DFT results

With B1WC, we obtain for cubic Fr2MoAuI6 (space group Fm-3m) a maximum site-projected spin moment of 2.520 μ_B.

Calculations on rhombohedral FrFeF6 (space group R-3m) with DFT (PBEsol) yield a maximum site-projected spin moment of 2.240 μ_B.

With DFT (r2SCAN), we obtain for hexagonal Ti2Cd (space group P63/mmc) (remark: doubtful) a maximum site-projected spin moment of 1.240 μ_B.

With DFT (r2SCAN), we obtain for rhombohedral CsNdS2 (space group R-3m) a maximum site-projected spin moment of 3.012 μ_B.

Calculations on gamma-Ni2SiO4 (ε_biax = +1.6% in the (110) plane) with DFT (PBEsol) yield a maximum site-projected spin moment of 1.581 μ_B, an elastic strain energy of 5.014 meV per atom and an average in-plane stress (σxx + σyy)/2 (tensile > 0) of 5.398 GPa. In the lab, Ni2SiO4 (Pnma) shows an ordered moment of 2.08 μB (for Ni, the larger of two sites' moments, at 2 K, by neutron diffraction, on a powder).

Calculations on triclinic CuAgS4O10 (space group P-1) (with the lattice vectors of CuAgSe4O10) with HLE16 yield a maximum site-projected spin moment of 0.005 μ_B.

Calculations on LiRuF6 (space group R-3) with HISS yield a maximum site-projected spin moment of 1.960 μ_B.

With WC, we obtain for rhombohedral La3MoO6 (space group R-3) (remark: not the ground state) a maximum site-projected spin moment of 2.352 μ_B.

With DFT (PBEsol), we obtain for rhombohedral KGdTe2 (space group R-3m) a maximum site-projected spin moment of 6.955 μ_B.

Calculations on tetragonal Fr2RhF5 (space group P4/mmm) with hybrid DFT (HSE06) yield a maximum site-projected spin moment of 0.001 μ_B.

Calculations on orthorhombic Li3RhO4 (space group Cmmm) (ε_biax = +1% in the (010) plane) with r2SCAN+D3(BJ) yield a maximum site-projected spin moment of 0.928 μ_B, an elastic strain energy of 1.042 meV per atom and an average in-plane stress (σxx + σyy)/2 (tensile > 0) of 1.901 GPa.

Calculations on cubic FeVF6 (space group Fm-3m) (with the lattice vectors of FeNbF6) with DFT (LDA) yield a maximum site-projected spin moment of 3.833 μ_B.